As measured, LaAlO3 (R-3c) has a band gap of 5.6 eV (single crystal, optical measurement). According to DD-r²SCANH with spin-orbit coupling, rhombohedral LaAlO3 in R-3c has a computed band gap of 6.22 eV.